Calculated properties

Task: estimate the DFT-r2SCAN result for the P_{S} defect (site 5 of 6) in S6 Te1 Zn7 (P1) (substituted fraction x = 1/12).
Answer: lattice parameter a 3.803 Å, cell length b 8.801 Å, unit-cell parameter c 9.592 Å, mean dopant–neighbour distance over the 4 closest atoms 2.290 Å and ΔV/V (per-atom volumes) -0.039 %

Q: What does DFT-r2SCAN give for the Be_{Si} defect (site 1 of 2) in 4H-SiC (P6₃mc) (substituted fraction x = 1/36)?
A: The lattice parameter a is 3.074 Å, the unit-cell parameter c is 10.09 Å, the mean dopant–neighbour distance over the 4 closest atoms is 1.911 Å and the ΔV/V (per-atom volumes) is -0.143 %.

Q: What does r²SCAN+D3(BJ) give for Pb substituting for Sn in SnPt4Se10 (P-3m1) (1 in 4)?
A: The lattice parameter a is 3.758 Å, the unit-cell parameter c is 26.89 Å, the mean dopant–neighbour distance over the 6 closest atoms is 2.793 Å and the ΔV/V (per-atom volumes) is -0.506 %.

Q: What does DFT-r2SCAN give for the Ba_{Zr} defect (8-fold site) in Mn5Si3-type Zr₅Si₃ (substituted fraction x = 1/20)?
A: The lattice parameter a is 8.043 Å, the unit-cell parameter c is 5.671 Å, the mean dopant–neighbour distance over the 8 closest atoms is 2.981 Å and the ΔV/V (per-atom volumes) is 2.953 %.

Q: What does DFT-PBEsol give for a (010) film of La5FeAg2 (about 12 Å thick (on the ordered crystal's own axes))?
A: The lattice parameter a is 4.090 Å, the cell length b is 9.054 Å, the mean NN distance is 2.785 Å and the geometric thickness (center to center of the outermost atoms) is 10.64 Å.

Task: estimate the DFT-HSE06 result for Ba1 Bi2 O6 (P-31m).
Answer: lattice parameter a 5.577 Å, unit-cell parameter c 5.785 Å, crystallographic density Dx 6.941 g/cc, mean NN distance 2.168 Å and smallest interatomic separation 2.098 Å
In the lab, it shows a = 5.576, c = 5.789 Å (powder XRD).

Q: What does DFT-r2SCAN give for the Sn_{Cu} defect in Cu3 Ir4 O12 (Im-3) (substituted fraction x = 1/6)?
A: The lattice parameter a is 7.414 Å, the mean dopant–neighbour distance over the 4 closest atoms is 2.015 Å and the ΔV/V (per-atom volumes) is 2.181 %.

Task: estimate the DFT-r2SCAN result for Sb substituting for Se in ZnSe (P42/mnm) (1 in 16).
Answer: lattice parameter a 6.912 Å, unit-cell parameter c 4.060 Å, mean dopant–neighbour distance over the 4 closest atoms 2.580 Å and ΔV/V (per-atom volumes) 1.411 %

Q: What does DFT-r2SCAN give for La2 O6 Pb1 Sn1 (R3)?
A: The lattice parameter a is 6.020 Å and the unit-cell parameter c is 15.52 Å.

Q: What does DFT-r2SCAN give for the O_{N} defect in Hf1 N1 Ti1 (P3m1) (substituted fraction x = 1/9)?
A: The lattice parameter a is 3.121 Å, the unit-cell parameter c is 4.964 Å, the mean dopant–neighbour distance over the 6 closest atoms is 2.216 Å and the ΔV/V (per-atom volumes) is -0.230 %.

Task: estimate the DFT-r2SCAN result for Ga substituting for Zn (site 1 of 2) in ScZr5Zn4 (P4/mmm) (1 in 16).
Answer: lattice parameter a 3.307 Å, unit-cell parameter c 17.84 Å, mean dopant–neighbour distance over the 8 closest atoms 2.904 Å and ΔV/V (per-atom volumes) 0.059 %

Task: estimate the DFT-r2SCAN result for Ag1 Au6 Sr2 Zn1 (C2/m).
Answer: lattice parameter a 12.76 Å, cell length b 5.494 Å and unit-cell parameter c 9.102 Å

Task: estimate the DFT-r2SCAN result for NbMo6 (R-3).
Answer: lattice parameter a 11.86 Å and unit-cell parameter c 2.746 Å

Q: What does r²SCAN+D3(BJ) give for Pt1 S6 Ta2 (C2/m)?
A: The lattice parameter a is 11.88 Å, the cell length b is 3.273 Å, the unit-cell parameter c is 9.945 Å, the crystallographic density Dx is 7.149 g/cc, the mean NN distance is 2.397 Å and the average bond length from Pt to its 4 closest atoms is 2.333 Å.

Task: estimate the DFT-HSE06 result for the Sn_{Bi} defect (site 2 of 2) in Bi2 O6 Sr1 Zr1 (R3) (substituted fraction x = 1/8).
Answer: lattice parameter a 6.013 Å, unit-cell parameter c 15.31 Å, mean dopant–neighbour distance over the 6 closest atoms 2.370 Å and ΔV/V (per-atom volumes) -1.396 %

Task: estimate the DFT-PBEsol result for RhCu2Al4 (Cmmm).
Answer: lattice parameter a 6.077 Å, cell length b 8.063 Å and unit-cell parameter c 4.049 Å

Q: What does DFT-r2SCAN give for Pb4Sn2S3Te3 (P3m1)?
A: The lattice parameter a is 4.383 Å and the unit-cell parameter c is 21.66 Å.

Task: estimate the DFT-PBEsol result for the Al_{Co} defect in Co1 Ir2 Pt1 (P4mm) (substituted fraction x = 1/8).
Answer: lattice parameter a 2.694 Å, unit-cell parameter c 7.453 Å, mean dopant–neighbour distance over the 12 closest atoms 2.659 Å and ΔV/V (per-atom volumes) 0.670 %

Q: What does DFT-r2SCAN give for Co3Pt2Al (P4/mmm)?
A: The lattice parameter a is 2.713 Å, the unit-cell parameter c is 10.60 Å, the crystallographic density Dx is 12.64 g/cc, the mean NN distance is 2.583 Å and the smallest interatomic separation is 2.513 Å.

Task: estimate the DFT-r2SCAN result for Co1 Mo2 Ni1 (I4/mmm).
Answer: lattice parameter a 3.744 Å, unit-cell parameter c 7.399 Å, crystallographic density Dx 9.911 g/cc, mean NN distance 2.632 Å and smallest interatomic separation 2.632 Å

Task: estimate the DFT-r2SCAN result for CoAl3 (P-1).
Answer: lattice parameter a 4.050 Å, cell length b 7.430 Å and unit-cell parameter c 8.664 Å

Q: What does DFT-r2SCAN give for Ag2 Al3 Cu1 W2 (P4mm)?
A: The lattice parameter a is 3.800 Å and the unit-cell parameter c is 8.392 Å.

Task: estimate the DFT-r2SCAN result for the Sn_{Zn} defect (8-fold site) in Ba1 Mg6 Zn4 (P-6m2) (substituted fraction x = 1/12).
Answer: lattice parameter a 7.837 Å, unit-cell parameter c 4.560 Å, mean dopant–neighbour distance over the 8 closest atoms 2.953 Å and ΔV/V (per-atom volumes) 1.383 %

Task: estimate the DFT-r2SCAN result for the Re_{Au} defect in A15 Ta₃Au (substituted fraction x = 1/8).
Answer: lattice parameter a 5.205 Å, mean dopant–neighbour distance over the 12 closest atoms 2.858 Å and ΔV/V (per-atom volumes) -0.337 %